compound & space group & system & method & remark & result & lab value \\
\hline
K2Zr2O5 & C2/m & - & MACE-MPA-0 (machine-learned potential) & without LO-TO splitting & highest-frequency Γ mode without LO–TO splitting 783 cm^-1 & - \\
CdCs$_{2}$S$_{2}$ & Ibam, orthorhombic & - & SevenNet-0+D3(BJ) (machine-learned potential) & without LO-TO splitting & highest-frequency Γ mode without LO–TO splitting 247 cm^-1 & - \\
NbCrBa$_{2}$O$_{6}$ & Fm$\bar{3}$m, cubic & - & PET-OMat-S (machine-learned potential) & not the ground state & isotropic aggregate V$_{P}$ 6.634 km s⁻¹; polycrystalline transverse sound velocity 3.878 km s⁻¹; elastic-constant Debye temperature T$_{D}$ 535.6 K & - \\
C$_{12}$H$_{28}$NiP$_{2}$Se$_{4}$ & P2$_{1}$/c, monoclinic & at 6 GPa & r2SCAN+rVV10 & - & V/N 8.2 Å3/atom & C12H28NiP2Se4 (P21/c) at ambient pressure: volume = 10.85 Å³/atom (100 K, diffraction) \\
Ag4SnBi & F-43m & - & SevenNet-l3i5 (machine-learned potential) & - & G$_{VRH}$ 10.95 GPa; VRH Young's modulus 31.10 GPa; C$_{11}$ 74.58 GPa; C$_{12}$ 60.69 GPa; C$_{44}$ 14.86 GPa; isotropic Poisson ratio (VRH) 0.421 & - \\
Co$_{5}$O$_{8}$ & F$\bar{4}$3m, cubic & - & PBEsol & - & enthalpy of formation -1.05 eV per atom & - \\
Ta2CrMn3 & R-3m & spins 120° order & WC & - & magnetic moment per atom 0.01 μ_B/atom & - \\
Fe$_{5}$Hf & F$\bar{4}$3m, cubic & +1% biaxial strain parallel to (001) & r2SCAN & - & magnetic moment per atom 1.96 μ_B/atom & - \\
Al$_{8}$Mn$_{4}$U & I4/mmm, tetragonal & - & r2SCAN & - & magnetic moment per atom 0.99 μ_B/atom & - \\
TaGe$_{2}$ & Fddd, orthorhombic & - & PET-OMAD-S (machine-learned potential) & - & enthalpy of formation -0.13 eV per atom & - \\
Cu$_{3}$Pt & Pm$\bar{3}$m, cubic & -3% [110] uniaxial strain & PBEsol & - & computed E$_{g}$ 0.00 eV & unstrained Cu3Pt (ordered L1_2, Pm-3m): band gap = 0 eV (metallic, no gap) \\
PtSnSe$_{4}$ & Imma, orthorhombic & - & r2SCAN & - & unit cell dimension a 7.503 Å; cell parameter along the b axis 7.698 Å; unit-cell edge length c 10.63 Å; D$_{calc}$ 6.814 g/cm^3; average distance from each atom to its closest neighbor 2.555 Å & - \\
SnAg$_{2}$SrSe$_{4}$ & I$\bar{4}$2m, tetragonal & - & PBEsol & without LO-TO splitting & highest-frequency Γ mode without LO–TO splitting 231 cm^-1 & - \\
YCuSi & P4/nmm & at 1.5 GPa & optB88-vdW & - & V/N 18.2 Å3/atom & YCuSi (P63/mmc) at ambient pressure: volume = 18.49 Å³/atom (diffraction) \\
α-B & R$\bar{3}$m, rhombohedral & - & LDA & - & computed lowest direct bandgap 1.781 eV & B (amorphous): smallest direct gap = 2.08 eV (298 K, onset of direct absorption, tentative assignment, 0.37 um film, optical absorption) \\
Au$_{3}$W & Pmmn, orthorhombic & +1.5% [010] uniaxial strain & OFR2 & - & electronic DOS in a window of about ±0.2 eV centered on the Fermi energy 1.068 states/eV per atom; total energy per atom referenced to zero strain 1.224 meV atom⁻¹; uniaxial tensile stress (negative in compression) 1.622 GPa & - \\
TiO2-II & Pbcn & - & MS1 & - & enthalpy of formation -3.22 eV per atom & TiO2 (rutile, P42/mnm): formation enthalpy = -912.7 kJ/mol (298 K) \\
Be2Ge2P3Sb & C2 & on the lattice of Be2Ge2P3As & HSE06 & - & computed lowest direct bandgap 1.286 eV & - \\
Al$_{5}$Ni$_{2}$Nb & I4/mmm, tetragonal & - & SCAN+rVV10 & - & V/N 13.6 Å3/atom & - \\
C$_{10}$H$_{10}$Cl$_{4}$N$_{2}$Pt & C2/m, monoclinic & at 1 GPa & r2SCAN+D3(BJ) & - & longest Cl bond length in the first coordination shell 2.804 Å; volume strain ε$_{V}$ -4.419 % & - \\
HgCd$_{7}$SeTe$_{7}$ & R3m, rhombohedral & - & Stillinger-Weber (force field) & - & lowest optical phonon frequency at Γ (imaginary shown as negative) 18.87 cm^-1 & - \\
TiZrGeSi$_{3}$ & C2, monoclinic & +2.4% [001] uniaxial strain & r2SCAN & - & V/N 16.0 Å3/atom & - \\
CuKCsBrCl$_{6}$ & P4$_{2}$/mmc, tetragonal & - & HSE06 & - & energy relative to the I$\bar{4}$m2 ordering -0.333 meV atom⁻¹ & - \\
PtCo$_{5}$Mn$_{2}$ & P4mm, tetragonal & +3% biaxial strain parallel to (110) & r2SCAN & - & magnetic moment per atom 2.09 μ_B/atom & - \\